{"compound": "CuGaO₂ (copper gallium oxide)", "space_group": "Pna2₁", "system": "uniaxially strained by -0.8% along [001]", "lab value": "unstrained CuGaO2 (Pna21): band gap = 1.47 eV (powder, diffuse reflectance absorption edge)", "method": "HSE", "theoretical smallest direct gap [eV]": 1.306, "median energy of the optical transitions [eV]": 7.028}
{"compound": "ordered In₀.₇₅Ga₀.₂₅Se", "space_group": "P3m1", "method": "HSE", "theoretical smallest direct gap [eV]": 0.969}
{"compound": "Rb3VCO8", "space_group": "Cm", "method": "HSE", "theoretical smallest direct gap [eV]": 4.276}
{"compound": "Zn₂Mg₃Se₂Te₃", "space_group": "Imm2", "method": "r²SCANh", "theoretical smallest direct gap [eV]": 2.767}
{"compound": "SrZrO₃ (strontium zirconate)", "space_group": "Pnma", "system": "+2.4% [100] uniaxial strain, lateral dimensions fixed", "method": "SCAN+rVV10", "theoretical smallest direct gap [eV]": 4.212}
{"compound": "LiAgBi2Se4", "space_group": "P2/m", "method": "BEEF-vdW", "theoretical smallest direct gap [eV]": 1.016}
{"compound": "2H-CuScO₂", "space_group": "P6₃/mmc", "lab value": "CuScO2 (3-layer polytype, R-3m): optical gap = 3.88 eV (powder, UV-vis absorption spectra)", "method": "GGA-PBEsol", "theoretical smallest direct gap [eV]": 2.300}
{"compound": "InRbCs₂F₆", "space_group": "Fm3̄m", "method": "HSE", "theoretical smallest direct gap [eV]": 7.796}
{"compound": "C₄H₃N₃", "space_group": "Pc", "system": "uniaxially strained by +3% along [001]", "method": "HSE06+D3", "theoretical smallest direct gap [eV]": 5.660, "energy relative to the unstrained cell [meV/atom]": 1.312, "uniaxial stress, positive in tension [GPa]": 1.286}
{"compound": "N (nitrogen)", "space_group": "R3̄c", "lab value": "N2 (Pa-3): optical gap = 8.5 eV (film, 6 K, VUV absorption)", "method": "HSE06+D3(BJ)", "theoretical smallest direct gap [eV]": 9.460}
{"compound": "PtSnO₄", "space_group": "Cmmm", "system": "ε_biax = +0.75% in the (100) plane", "method": "HSEsol", "theoretical smallest direct gap [eV]": 1.520, "energy relative to the unstrained cell [meV/atom]": 2.550, "mean in-plane stress, positive in tension [GPa]": 4.785}
{"compound": "C4H4GaI3N2", "space_group": "P-1", "system": "-2.4% biaxial strain in the (010) plane", "method": "vdW-DF-C09", "theoretical smallest direct gap [eV]": 2.022}
{"compound": "VSc₂AsO₈", "space_group": "Amm2", "method": "HSE", "theoretical smallest direct gap [eV]": 4.843}
{"compound": "InAlFe₃Si₃", "space_group": "P1̄", "system": "ε_biax = +1% in the (001) plane", "method": "GW (G0W0@HSE06)", "remark": "doubtful", "theoretical smallest direct gap [eV]": 1.146}
{"compound": "MoPt2Se5Te", "space_group": "Cm", "system": "+0.75% uniaxial strain along [010]", "method": "DFT-LDA", "remark": "doubtful: the gap is so narrow that the bands may be crossed or inverted", "theoretical smallest direct gap [eV]": 0.050}
{"compound": "wurtzite BeO", "space_group": "P63mc", "system": "-3.6% uniaxial strain along [1-100], other dimensions held", "lab value": "unstrained BeO (P63mc): band gap = 10.6 eV", "method": "HSE12s", "theoretical smallest direct gap [eV]": 10.33}